DFT results

Q: What does DFT-LDA give for Al3MnRh2 [P4/mmm] (+2% equibiaxial strain in (110))?
A: The density of states within about 0.2 eV of the Fermi level is 0.347 states/eV per atom, the spin polarisation near the Fermi level is -8.98 % and the largest spin moment on one atom is 2.252 μB.

Q: What does HSE12s give for Co2MnAl [P4/mmm] (remark: doubtful)?
A: The lowest optical phonon at the zone centre (negative if imaginary) is 131.7 cm⁻¹.

Q: What does SevenNet-l3i5 (machine-learned potential) give for zircon-type hafnium silicate (-2% equibiaxial strain in (110)) (remark: without LO-TO splitting)?
A: The top optical phonon is 994 cm-1.
Experimentally, unstrained HfSiO4 (I41/amd) has a highest zone-centre phonon of 1018 cm⁻¹ (Raman spectroscopy).

Task: estimate the PET-OMat-S (machine-learned potential) result for Ge2SiSn2 [R3m].
Answer: energy of formation 0.08 eV/atom

Q: What does GGA-PBEsol give for CNRu2Ta2 [Pm]?
A: The theoretical band gap is 0.00 eV.

Q: What does PET-OMAD-S+D3(BJ) (machine-learned potential) give for magnesium gallium selenide [P-42m] (remark: without LO-TO splitting)?
A: The top optical phonon is 324 cm-1.

Q: What does r2SCAN meta-GGA give for B8Mn3W [Fmmm]?
A: The volume is 8.4 Å³/atom.

Q: What does GGA-PBEsol give for Ag2CdS4Ti [I-4]?
A: The energy of formation is -0.64 eV/atom.

Task: estimate the GGA-PBEsol result for Mg3CdO4 [Pmmm].
Answer: volume 10.4 Å³/atom

Q: What does PBEsol+D3(BJ) give for KSTl [P2_1/m]?
A: The volume is 28.2 Å³/atom.

Task: estimate the revPBE0 result for CdSe7Y4 [Cm] (with the lattice vectors of MgY4Se7).
Answer: theoretical smallest direct gap 2.604 eV

Q: What does SOGGA give for MgO5SnZn3 [Imm2]?
A: The energy of formation is -1.51 eV/atom.

Task: estimate the r2SCAN+SOC result for CrRh4 [I4/m].
Answer: density of states within about 0.2 eV of the Fermi level 0.964 states/eV per atom, largest spin moment on one atom 2.914 μB and largest orbital moment on one atom, in size 0.025 μB

Q: What does HSE06 hybrid DFT give for Ag2Ga2GeO6 [C2/m] (under 3 GPa)?
A: The lowest optical phonon at the zone centre (negative if imaginary) is 61.71 cm⁻¹.

Task: estimate the HISS result for wurtzite manganese(II) oxide [P6_3mc] (remark: not the ground state; without LO-TO splitting).
Answer: top optical phonon 488 cm-1
Experiment gives MnO (rhombohedrally distorted rock salt, type-II antiferromagnetic, Fm-3m) a highest zone-centre phonon of 293.6 cm⁻¹ (single crystal, 4.3 K, inelastic neutron scattering).

Q: What does optB86b-vdW give for Zr4GaSi [I422] (remark: doubtful: it includes the strain energy of another functional's geometry)?
A: The energy of formation is -0.64 eV/atom.